Simulation summary

wurtzite InSb (10-10), 15.9 Å slab
functional: HSE06
ionization potential: 4.9 eV
experiment: InSb (F-43m): ionisation energy = 4.8 eV (photoemission threshold)

Li2VAlO4, (100) slab, thickness ≈ 10 Å, indices referred to the ordered cell
functional: PBEsol
remark: doubtful: the gap is so narrow that the bands may be crossed or inverted
computed bandgap: 0.1 eV

Ga3As2Sb (100) (Imm2), 8.2 Å slab
functional: HSE06@PBE
electron affinity (EA): 3.7 eV

TiO2(B) (C2/m)
functional: PET-MAD-S 1.6+D3(BJ) (machine-learned potential)
V/N: 12 Å³/atom
experiment: TiO2 (P42/mnm): volume = 10.39 Å³/atom (300 K, diffraction)

MnP-type ZrTe (010), 9.3 Å slab
functional: LDA
work function: 4.0 eV

TaWMo (11-20) (P3m1), 11.3 Å slab
functional: PBE
work function: 4.6 eV

RuRhGa2 (110) (Fm-3m), 8.5 Å slab
functional: MACE-MPA-0 (machine-learned potential)
surface energy γ: 1.6 J m-2

VFeCoAl (110) (F-43m), 7.9 Å slab
functional: LDA
net magnetization: 0.0 Bohr magnetons per atom

RuPd2NiGe2 (P-4m2), Au atom occupying a Pd lattice site, 1 of 8 replaced
functional: PBEsol
remark: doubtful
electronic density of states near the Fermi level (within about 0.4 eV): 0.668 states/eV per atom

Na2TiMoO6 (R3)
functional: revPBE
remark: doubtful: it includes the strain energy of another functional's geometry
E_form: -2.1 eV atom⁻¹

CuFeTi2O6 (R3)
functional: HSEsol
computed widest band gap in the vicinity of the Fermi level: 1.357 eV
computed energy of the lowest unoccupied state relative to the highest occupied state: 1.357 eV
largest on-site spin moment: 4.002 Bohr magnetons

TiNb3Mo2C3 (P3m1)
functional: PBE
electronic density of states near the Fermi level (within about 0.4 eV): 0.539 states/eV per atom

KInS2 (R-3m), neutral F interstitial, 28-site supercell
functional: r²SCAN
total spin magnetic moment of the cell: 1 Bohr magnetons
largest on-site spin moment: 0.070 Bohr magnetons

LaMg2Al3 (P6/mmm), Au atom occupying a Mg lattice site, 1 of 12 replaced
functional: PBEsol
lattice constant a: 5.682 Å
cell length c: 4.558 Å
average distance from the impurity site to the 6 nearest atoms: 2.753 Å
lattice volume change on a per-atom basis: -1.195 %

Cd2MgHgS2Se2 (Pm)
functional: HSE03
computed bandgap: 1.5 eV

ordered Ge0.5Si0.5O2 (001) (P21/c), 7.0 Å slab
functional: LAK
electron affinity (EA): 3.8 eV